Computed values

- tetragonal Hg2Mg3S4Se [I-4m2]: TASK theoretical smallest direct gap 2.510 eV
- Cs2Rb2HgSb2 [R-3m]: DD-RSH-CAM theoretical smallest direct gap 1.925 eV
- tetragonal zinc aluminate (ZnAl2O4) [P-42m]: DFT (PBEsol) theoretical smallest direct gap 3.138 eV
- tetragonal K3Na2AuO2Te [P-4m2]: HSE06 hybrid DFT theoretical smallest direct gap 2.864 eV, hole mass (harmonic mean over directions) 1.099 m_e
- tetragonal ZnAc2O4 [I4/mmm]: r2SCANh theoretical smallest direct gap 4.241 eV
- orthorhombic C4H9NO3 [P2_12_12_1]: HSE06+D3 theoretical smallest direct gap 7.008 eV
- monoclinic ordered Bi2S0.5Te2.5 [Cm], +0.75% shear, axes [010] and [001]: HSEsol theoretical smallest direct gap 0.818 eV
- rhombohedral Y3AlO6 [R3], at p = 9 GPa: HSE06 hybrid DFT theoretical smallest direct gap 6.224 eV
- orthorhombic CaB2Se4 [Cccm]: DSH theoretical smallest direct gap 2.760 eV
- tetragonal Ba4SbTe2Br [I4/mmm]: PBEsol0 theoretical smallest direct gap 1.849 eV
- tetragonal Ca4SbS2Cl [I4/mmm], keeping the Ca4AsS2Cl lattice: OFR2 theoretical smallest direct gap 1.132 eV
- RbHg2ScTe4 [I222]: evGW@r2SCAN theoretical smallest direct gap 3.340 eV
- Sn3Pb3STe5 [Cm], -0.8% biaxial strain in the (001) plane: HSE06 hybrid DFT theoretical smallest direct gap 0.588 eV, energy relative to the unstrained cell 0.887 meV/atom, mean in-plane stress, positive in tension -0.555 GPa
- ScO2 [C2/m]: HSE12 theoretical smallest direct gap 5.976 eV
- monoclinic RuAsTe [P2_1]: DFT (PBEsol) theoretical smallest direct gap 0.981 eV
- CaBi2S4 [R-3m]: HSE06+D3(BJ) theoretical smallest direct gap 1.741 eV
- tetragonal sodium hydrogen selenide (NaHSe) [P4/nmm], keeping the NaHS lattice: LC-ωPBE theoretical smallest direct gap 8.646 eV, median energy of the optical transitions 13.31 eV
- rock-salt yttrium nitride [Fm-3m]: GW (G₀W₀@r2SCAN) theoretical smallest direct gap 1.268 eV [expt.: smallest direct gap = 1.45 eV (powder, optical absorption edge)]
- orthorhombic ordered Cd0.5Zn0.5S [Pna2_1]: r2SCAN meta-GGA theoretical smallest direct gap 2.066 eV
- triclinic C7H6N4Te3 [P-1]: GW (G₀W₀@PBEsol) theoretical smallest direct gap 2.459 eV
- monoclinic Mg2HfZrN4 [P2/m]: rev-vdW-DF2 theoretical smallest direct gap 1.271 eV
- β-tetrathiafulvalene (C6H4S4), at p = 1.5 GPa: DFT-LDA theoretical smallest direct gap 1.491 eV
- monoclinic C13H10N4Te5 [C2]: RS-DDH theoretical smallest direct gap 2.500 eV
- Rb5AgO2Se [P4/mmm], on the lattice of Rb5AgO2Te: MS2 theoretical smallest direct gap 1.593 eV
- monoclinic Mg2Hg2Zn3CdS8 [Pm]: HSE06 hybrid DFT theoretical smallest direct gap 1.972 eV, median energy of the optical transitions 7.096 eV
- monoclinic LaYH2I4 [C2/m], keeping the LaScH2I4 lattice: HSE06+D3(BJ) theoretical smallest direct gap 3.922 eV, hole mass (harmonic mean over directions) 1.534 m_e
- monoclinic C4H21NO6 [P2_1/m]: HSE06+D3(BJ) theoretical smallest direct gap 6.232 eV
- orthorhombic Lu2Cu2SrPbS6 [Amm2], +1.5% axial strain in the [100] direction: HISS theoretical smallest direct gap 3.119 eV, hole mass (harmonic mean over directions) 1.342 m_e
- dipotassium oxide (K2O), 2D sheet: PBEsol+SOC (remark: doubtful: the pseudopotential, basis or grid may have caused an error) theoretical smallest direct gap 1.080 eV
- orthorhombic MgIn2SnN4 [Pmm2]: LAK theoretical smallest direct gap 0.974 eV
- C3Se8 [P-1], at 1 GPa: HSE06+D3(BJ) theoretical smallest direct gap 1.994 eV
- rhombohedral indium(III) sulfide (In2S3) [R-3c]: HSE06 hybrid DFT theoretical smallest direct gap 1.715 eV [expt.: In2S3 (β, I41/amd): smallest direct gap = 2.03 eV (300 K, optical)]